First-principles data

r²SCAN run on zinc-blende GaSb (F-43m) finished: lattice parameter along the a axis = 6.134 Å, crystal density = 5.512 g/cm³, avg. NN distance r_NN = 2.656 Å; vs experiment: a = 6.12 Å (zincblende, 293 K), density = 5.619 g/cm³ (sphalerite)
LDA run on Li₂AgGe (Fm3̄m) finished: ΔE_f = -0.30 eV atom⁻¹
GGA-PBEsol run on NbSn2Te6 (C2/m), on the lattice of NbPt2Te6 finished: avg. NN distance r_NN = 2.778 Å, average distance from the Sn site to its 6 nearest neighbors = 2.894 Å
GGA-PBEsol run on TaNbAl6 (P4/mmm) finished: D(E) averaged from about 0.2 eV below to about 0.2 eV above E_F = 0.132 states/eV per atom
GGA-PBE run on monoclinic cobalt monogermanide, -2.4% biaxial strain in the (001) plane, other dimensions held finished: D(E) averaged from about 0.2 eV below to about 0.2 eV above E_F = 0.514 states/eV per atom
GGA-PBEsol run on Nb₂HfSi₆ (C222) finished: crystal density = 6.637 g/cm³, avg. NN distance r_NN = 2.589 Å, lattice parameter along the a axis = 4.830 Å, b-axis lattice constant = 8.314 Å, lattice constant c = 6.640 Å, average distance from the Hf site to its 10 nearest neighbors = 2.730 Å
GGA-PBE run on Zr₂PtNiSn₂ (R3m), -3% uniaxial strain along [1-100] finished: volume = 20.5 Å^3/atom
GGA-PBEsol run on Si₄C₃Ge (P6₃mc), -1.5% uniaxial strain along [0001] finished: energy difference ΔE with respect to the unstrained lattice = 3.696 meV/atom, uniaxial stress (+ tensile, − compressive) = -6.214 GPa
LDA run on VPtS₂Se₂, free-standing 2D crystal finished: D(E) averaged from about 0.2 eV below to about 0.2 eV above E_F = 0.396 states/eV per atom, spin polarization ratio near the Fermi energy = 83.39 %, maximum site-projected spin moment = 1.079 Bohr magnetons
GGA-PBEsol run on AgCl (silver monochloride) (I4₁/amd) (remark: without LO-TO splitting) finished: maximum zone-center phonon frequency (no LO-TO splitting) = 329 cm-1; vs experiment: AgCl (Fm-3m): highest zone-centre phonon = 105 cm⁻¹ (290 K, far-infrared reflection)
WC run on 3R-moly disulfide, +1.2% uniaxial strain along [11-20] finished: computed minimum direct band gap = 1.716 eV
PBE+U run on Gd₃Ni₆Ga₂ (Im3̄m) finished: ΔE_f = -0.50 eV atom⁻¹